Simulation summary

When double perovskite Ba2MgWO6 [Fm-3m] is calculated with vdW-DF3-opt2, the heat of formation is -3.0 eV/atom. Experiment gives BiSeI (Pnma) a formation enthalpy of -102.4 kJ/mol (powder, 298 K, EMF with an ionic-liquid electrolyte). We ran DFT-PBE on BiSeI [Pnma] (remark: it relaxed far from the starting structure) and found that its heat of formation is -0.4 eV/atom. In the lab, HfC (Fm-3m) shows a formation enthalpy of -52.3 kcal/mol (298 K). We ran r2SCAN0 on rock-salt HfC [Fm-3m] and found that its heat of formation is -1.1 eV/atom. Experimentally, Ni4B3 (Pnma) has a formation enthalpy of -179.1 kJ/mol (orthorhombic, 298 K). When orthorhombic Ni₄B₃ is calculated with revTPSS, the heat of formation is -0.3 eV/atom. We ran revPBE+D3 on Tl2Hg3Te4 [C2/c] and found that its heat of formation is -0.2 eV/atom. We ran optB88-vdW on KSbSe₂ [P1̄] and found that its heat of formation is -0.7 eV/atom. We ran rev-vdW-DF2 on FeB-type YNi and found that its heat of formation is -0.5 eV/atom. We ran LAK on cubic GaV₄Se₈ and found that its heat of formation is -0.9 eV/atom. We ran revPBE+D3 on Nb2SnC MAX phase [P63/mmc] and found that its heat of formation is -0.5 eV/atom. When Gd2O3 (Ia-3) is measured, the formation enthalpy is -1819.6 kJ/mol, or -3.7718 eV/atom (298.15 K). When Gd2O3 [Ia-3] is calculated with BEEF-vdW, the heat of formation is -3.5 eV/atom. In experiments on ThSi2 (P6/mmm), the formation enthalpy is -174.1 kJ/mol (hexagonal, 298 K). When AlB2-type ThSi₂ is calculated with MACE-MPA-0 (a learned potential that was trained on PBE), at its own relaxed structure and not DFT's, the heat of formation is -0.6 eV/atom. Experiment gives K2O2 (Cmce) a formation enthalpy of -1.28 eV/atom (298.15 K). We ran DFT-PBEsol on K₂O₂ [Cmce] and found that its heat of formation is -1.1 eV/atom. In the lab, LaB6 (Pm-3m) shows a formation enthalpy of -400 kJ/mol (cubic hexaboride). When LaB₆ [Pm3̄m] is calculated with AM05, the heat of formation is -0.6 eV/atom. Experiment gives FeBr2 (P-3m1) a formation enthalpy of -247.4 kJ/mol (298 K). When FeBr₂ [P3̄m1] is calculated with optB88-vdW, the heat of formation is -0.5 eV/atom. When 3R-CuInO₂ is calculated with DFT (r2SCAN), the heat of formation is -1.3 eV/atom. As measured, Cu3SbSe4 (I-42m) has a formation enthalpy of -178.6 kJ/mol (powder, 298 K, EMF). When permingeatite (Cu₃SbSe₄) is calculated with r2SCANh, the heat of formation is -0.3 eV/atom. We ran r2SCANh on BaNd₂ZnO₅ [I4/mcm] and found that its heat of formation is -3.1 eV/atom. When AuI (P42/ncm) is measured, the formation enthalpy is 0.2 kcal/mol (298 K). We ran optB88-vdW on AuI [P4₂/ncm] and found that its heat of formation is 0.0 eV/atom. When NaAlGe [P4/nmm] is calculated with BLYP, the heat of formation is -0.3 eV/atom. Measurements on Na2Se (Fm-3m) find a formation enthalpy of -341.4 kJ/mol (298 K). We ran DFT-PBEsol on antifluorite Na2Se [Fm-3m] and found that its heat of formation is -1.0 eV/atom. When CaTe2O5 [P21/c] is calculated with HSE06, corrected for spin-orbit coupling, the heat of formation is -1.6 eV/atom. When La₅Ge₃ [P6₃/mcm] is calculated with DFT (r2SCAN), the heat of formation is -0.8 eV/atom. We ran vdW-DF2 on perovskite NaOsO₃ and found that its heat of formation is -1.6 eV/atom. When NaYbS₂ [R3̄m] is calculated with revPBE+D3, the heat of formation is -1.7 eV/atom.